{"compound": "Sr2CaHg2", "space_group": "I4/mmm, tetragonal", "system": "wavelength: 633, thickness: 10", "method": "PBEsol, from the optical spectrum", "plasma energy of the free electrons [eV]": 3.95}
{"compound": "IrSCl", "space_group": "Pmmn", "method": "hybrid DFT (HSE06)", "calculated least direct gap [eV]": 1.23}
{"compound": "NaPt2Se3", "space_group": "R-3m, rhombohedral", "method": "DFT (r2SCAN)", "electronic permittivity": 10.70}
{"compound": "AcCl3", "space_group": "P6_3/m, hexagonal", "system": "gap: HSE06, wavelength: 589, thickness: 500", "method": "r²SCAN+rVV10 with independent particles and HSE06's gap", "electronic permittivity by independent particles": 3.36}
{"compound": "SbSeI", "space_group": "Pnma, orthorhombic", "method": "an independent-particle absorption spectrum (r²SCAN+D4, shifted to HSE06's gap)", "electronic permittivity by independent particles": 10.11, "long-wave birefringence by independent particles": 0.588, "long-wave refractive index by independent particles": 3.18, "calculated height of the onset of absorption above the band gap [eV]": 0.11}
{"compound": "BiCd4O(BO3)3", "space_group": "Cm, monoclinic", "method": "hybrid DFT (HSE06)", "volume [Å³ per atom]": 12.3, "experiment": "volume = 12.21 Å³/atom (293 K, diffraction)"}
{"compound": "RbB3O5", "space_group": "C2, monoclinic", "method": "DFT (r2SCAN)", "energy above competing phases [meV/atom]": 37}
{"compound": "NbOBrCl", "space_group": "C2, monoclinic", "system": "gap: HSE06, wavelength: 496, thickness: 500", "method": "DFT (r2SCAN)", "calculated Kane energy of the transition across the least direct gap [eV]": 0.00}
{"compound": "TiIrBe", "space_group": "P-62m, hexagonal", "method": "DFT (PBE)", "energy of formation [eV per atom]": -0.78}
{"compound": "CaNi4B", "space_group": "P6/mmm, hexagonal", "method": "DFT (r2SCAN)", "density [g/cm³]": 6.48, "energy above competing phases [meV/atom]": -10, "cohesive energy [eV/atom]": 4.76, "states at Fermi level [per eV per atom]": 0.52}
{"compound": "Si2ON2", "space_group": "Cmc21", "method": "DFT (r2SCAN)", "mean energy of the longitudinal polar phonons [meV]": 117}
{"compound": "NaLi2Cu2P2", "space_group": "P6_3mc, hexagonal", "method": "DFT (r2SCAN)", "width of the clear window above the lowest plasmon [eV]": 0.21, "width of the hyperbolic range of photon energy [eV]": 1.05, "chroma C*": 14, "lightness L*": 58, "redness a*": -12, "yellowness b*": -7}